Computed values

| formula | space group | case | theory | remark | result | observed |
|---|---|---|---|---|---|---|
| Lu4SiGe3O14 | R-3m | - | DD-r2SCANH+SOC | - | computed minimum direct band gap 6.982 eV | - |
| AlB2-type ScZn2 | - | - | r2SCAN | - | cell parameter a 4.307 angstrom; unit-cell edge length c 3.193 angstrom; mass density 5.688 g/cm³; mean nearest-neighbour distance 2.643 angstrom; shortest center-to-vertex distance in the Zn coordination polyhedron 2.487 angstrom; longest center-to-vertex distance in the Zn coordination polyhedron 2.487 angstrom | - |
| GaS (gallium(II) sulfide) | R-3m | -1% [11-20] uniaxial strain | LDA | - | strain energy 0.703 meV per atom; applied uniaxial stress (σ > 0 for tension) -1.108 GPa | - |
| AlBN2 | P3m1 | -0.5% biaxial strain parallel to (0001) | HSE06 | - | computed VBM–CBM gap 5.58 eV | - |
| HfTi3C2N2 | Pmmm | - | PET-MAD-S 1.6 (machine-learned potential) | - | lowest zone-centre optic mode frequency (negative when imaginary) 154.5 cm-1 | - |
| YHAt2 | P63/mmc | - | r2SCAN+D3(BJ) | - | average electron effective mass 0.63 mₑ | - |
| B2 RuGa | - | - | PBEsol | - | average volume per atom 13.4 Å^3/atom | volume = 13.64 Å³/atom (diffraction) |
| Sc2CuSn | P4/mmm | - | r2SCAN | - | average volume per atom 19.7 Å^3/atom | - |
| CrGa2O4 | P-3m1 | - | rVV10 | - | lowest zone-centre optic mode frequency (negative when imaginary) 69.37 cm-1 | - |
| MgCuO2 | Cmme | - | PBEsol | - | average volume per atom 9.3 Å^3/atom | - |
| Ti3NbW2Al2 | I4mm | - | LDA (VWN) | doubtful: it includes the strain energy of another functional's geometry | energy of mixing ΔE_mix (reference states: Ti2WAl and Nb2WAl, both in space group P4/mmm) -17.41 meV per atom | - |
| SrZrF6 (strontium hexafluorozirconate) | Fm-3m | - | LDA | - | νH 0.352 | - |
| ordered Cd0.6Hg0.4S0.8Te0.2 | R3m | - | HSE06 | doubtful: it includes the strain energy of another functional's geometry | formation energy per atom -0.50 eV per atom | - |
| Ba3OSe2 | P-3m1 | - | DD-RSH-CAM | - | computed VBM–CBM gap 3.25 eV | - |
| PbGe3Si8 | P3m1 | - | PBEsol | without LO-TO splitting | highest Γ-point phonon frequency 469 cm-1 | - |
| ordered Zn0.8Hg0.2Te | R3m | - | Stillinger-Weber (force field) | - | K0 50 GPa | - |